At the DFT (PBE) level, the (100) face of Ni₂GaAs (Pmn2₁, no. 31) (3.5 Å film) shows a vacuum work function of 4.5 eV.

According to RPBE, the (110) face of RhCuAl₂ (P4/mmm, no. 123) (8.4 Å film) has a vacuum work function of 4.4 eV.

At the DFT (PBEsol) level, the (001) face of CoWP (Pnma, no. 62) (10.0 Å film) shows a vacuum work function of 4.4 eV.

At the DFT (PBEsol) level, a (112̄0)-oriented film of SrSi₂ (about 10 Å thick, with La for the outermost Sr) shows a vacuum work function of 3.9 eV.

At the DFT (PBE) level, the (010) surface of Ti5C2N3 (Immm) (8.5 Å film) shows a vacuum work function of 3.3 eV.

At the DFT (PBE) level, a (010)-oriented film of FeNiB₂ (about 9 Å thick (on the ordered crystal's own axes)) shows a vacuum work function of 5.2 eV.

At the DFT (PBE) level, a (112̄0)-oriented film of YGa₂ (about 8 Å thick, with B for the outermost Ga) shows a vacuum work function of 3.0 eV.

At the DFT (PBEsol) level, the (010) face of NiCu₂ (Immm, no. 71) (3.6 Å film) shows a vacuum work function of 4.8 eV.

At the DFT (PBEsol) level, the (112̄0) face of CoNi (P6̄m2, no. 187) (7.3 Å film) shows a vacuum work function of 4.5 eV.

According to DFT (r2SCAN), the (001) face of TiPt₈ (I4/mmm, no. 139) (5.9 Å film) has a vacuum work function of 5.3 eV.

According to DFT (r2SCAN), the (111) face of antifluorite Ir₂P (9.7 Å film) has a vacuum work function of 5.0 eV.

At the DFT (PBE) level, the (0001) surface of hcp Al (P63/mmc) (11.7 Å film) shows a vacuum work function of 4.1 eV. As measured, Al (phase not stated) has a work function of 4.28 eV (polycrystal or average over low-index faces).

According to revPBE, a (112̄0)-oriented film of NiAs (about 7 Å thick, with Mn for the outermost Ni) has a vacuum work function of 4.6 eV.

At the rev-vdW-DF2 level, a nanosheet of 1T-TaS₂ (3 layers) shows a vacuum work function of 5.3 eV. Experimentally, TaS2 (P-3m1) has a work function of 5.2 eV.

At the PW91 level, the (010) face of E-phase TiNiSi (7.3 Å film) shows a vacuum work function of 4.2 eV.

According to DFT (r2SCAN), the (100) face of Co₂AgCu₄ (C2/m, no. 12) (15.8 Å film) has a vacuum work function of 4.5 eV.

At the DFT (PBEsol) level, the (110) surface of MnFeNi2 (P4/mmm) (7.4 Å film) shows a vacuum work function of 4.1 eV.

At the r²SCAN+rVV10 level, the (001) face of C49 ZrSi₂ (3.7 Å film) shows a vacuum work function of 4.2 eV. When ZrSi2 (Cmcm) is measured, the work function is 3.95 eV.

At the DFT-LDA level, the (001) surface of rock-salt ZrN (Fm-3m) (20.5 Å film) shows a vacuum work function of 2.7 eV. Measurements on ZrN (Fm-3m) find a work function of 3.9 eV.

At the WC level, the (001) face of AgAl (I4₁/amd, no. 141) (12.5 Å film) shows a vacuum work function of 4.5 eV.

At the DFT-LDA level, the (11-20) surface of Si4C (R3m) (5.2 Å film) shows a vacuum work function of 4.8 eV.

At the DFT (PBEsol) level, the (112̄0) face of Bi2Te3-type In₂Te₃ (8.6 Å film) shows a vacuum work function of 4.9 eV.

According to DFT (PBE), the (111) face of GdPd₃ (Pm3̄m, no. 221) (9.4 Å film) has a vacuum work function of 3.8 eV.

According to DFT (PBEsol), the (110) surface of CoCuAl (I4mm) (4.0 Å film) has a vacuum work function of 4.5 eV.